First-principles data

Crystal & Symmetry & Case & experiment & Theory & Remark & Result \\
\hline
wurtzite indium phosphide & - & - & InP (F-43m): bulk modulus = 71 GPa (from measured elastic constants) & PET-OMAD-S (machine-learned potential) & - & compression modulus 64 GPa \\
rock-salt CaTe & Fm-3m & - & - & PBEsol0 & - & computed lowest direct bandgap 4.148 eV \\
rhombohedral InBPSb & R3m, no. 160 & - & - & r2SCAN+rVV10 & without LO-TO splitting & highest phonon wavenumber at q = 0 (without LO–TO splitting) 685 cm⁻¹ \\
layered α-lithium aluminate & - & - & - & PBEsol & - & compression modulus 148 GPa \\
trigonal Zn$_2$SrSb$_2$ & P$\bar{3}$m1, no. 164 & - & - & PBEsol & without LO-TO splitting & highest phonon wavenumber at q = 0 (without LO–TO splitting) 171 cm⁻¹ \\
tetragonal AgPN$_2$ & I$\bar{4}$2d, no. 122 & - & - & PET-MAD-S 1.6 (machine-learned potential) & without LO-TO splitting & highest phonon wavenumber at q = 0 (without LO–TO splitting) 1068 cm⁻¹ \\
hexagonal HfWN$_2$ & P$\bar{6}$m2, no. 187 & same cell size and shape as WMoN$_2$ & - & PBEsol & - & average nearest-neighbor distance 2.140 Å; average distance from the Hf site to its 6 nearest neighbors 2.250 Å \\
orthorhombic MoVN$_2$ & Imm2, no. 44 & - & - & r2SCAN & - & compression modulus 365 GPa \\
trigonal LiScS$_2$ & P3m1, no. 156 & - & - & r2SCAN & - & formation enthalpy -2.01 eV atom⁻¹ \\
trigonal AlCuPt$_2$ & P3m1, no. 156 & - & - & PBE & - & formation enthalpy -0.33 eV atom⁻¹ \\
InN (indium nitride) & - & - & nanoindentation hardness = 8.8 GPa (295 K, nanoindentation on the basal faces), Debye temperature = 660 K (298 K); InN (P63mc): C44 = 55 GPa (film, grazing-incidence inelastic x-ray scattering) & PBEsol & - & elastic tensor component C$_{44}$ 47.80 GPa; Hill-averaged Poisson ratio 0.324; empirical Vickers hardness estimate 8.152 GPa; speed of sound (longitudinal, polycrystalline) 5.478 km/s; transverse acoustic velocity v$_T$ in polycrystalline form 2.797 km/s; Debye temperature Θ$_D$ from the average sound velocity 374.2 K \\
zinc-blende ZnS & - & ε$_{biax}$ = +0.8% in the (001) plane & unstrained ZnS (zincblende, F-43m): hole mass = 0.59 m_e (300 K) & r2SCAN & - & reciprocal of the direction-averaged inverse hole effective mass 0.399 m_0; total energy per atom referenced to zero strain 0.655 meV atom⁻¹; ⟨σ$_∥$⟩ (tension positive) 0.687 GPa \\
α-BiLi & - & - & - & PET-OMAD-S (machine-learned potential) & - & compression modulus 38 GPa \\
Ni3Si & Pm-3m & +1.6% uniaxial strain along [111] & - & r2SCAN & without LO-TO splitting & highest phonon wavenumber at q = 0 (without LO–TO splitting) 337 cm⁻¹ \\
tetragonal Rb$_2$BrF & P4/mmm, no. 123 & - & - & PBEsol & - & shear modulus (VRH average) 8.79 GPa; VRH-averaged elastic modulus E 22.45 GPa; maximum phonon frequency at Γ (simulation cell) 140.9 cm⁻¹; Hill-averaged Poisson ratio 0.277; speed of sound (longitudinal, polycrystalline) 2.909 km/s; transverse acoustic velocity v$_T$ in polycrystalline form 1.616 km/s \\
cubic calcium fluoride & - & ε$_{biax}$ = -1% in the (001) plane & - & r2SCAN+rVV10 & - & reciprocal of the direction-averaged inverse hole effective mass 1.911 m_0 \\